Calculated properties

With SevenNet-0 (machine-learned potential), we obtain for RbAcSe2 (No. 194) an atomic volume of 37 Å3/atom. Calculations on PdGeS4 (No. 12) with r2SCAN+D3(BJ) yield an atomic volume of 19 Å3/atom. Calculations on LaTaO4 (lanthanum tantalate) (No. 88) ((001) in-plane biaxial strain of +1.2%) with r2SCANh+SOC yield an atomic volume of 14 Å3/atom. Experimentally, unstrained LaTaO4 (Cmc21) has a volume of 13.63 Å³/atom (diffraction). With DFT (r2SCAN), we obtain for Cu2CaGeS4 (No. 121) an atomic volume of 20 Å3/atom.